Calculated properties

## zinc-blende ZnSe (F-43m), (110) surface
r2SCAN meta-GGA results
ionisation energy: 5.95 eV
experiment: ionisation energy 6.82 eV ((110) face)

## K8Ag8Bi7InCl40 (P-1), (112) surface
r2SCAN meta-GGA results
ionisation energy: 6.37 eV